manganese telluride (P63/mmc, hexagonal) by CHGNet 0.3.0 (machine-learned potential) → atomic volume 22.7 Å3/atom; vs measured: MnTe (Fm-3m): volume 26.73 Å³/atom (diffraction)
fluorite-type LuH2 (Fm-3m), -0.5% biaxial strain in the (111) plane by GGA-PBE → electronic density of states near the Fermi level (within about 0.2 eV) 0.190 states/eV per atom, mean Fermi speed 7.241 10⁵ m/s, total energy per atom referenced to zero strain 0.342 meV/atom, average in-plane stress (tensile positive) -1.129 GPa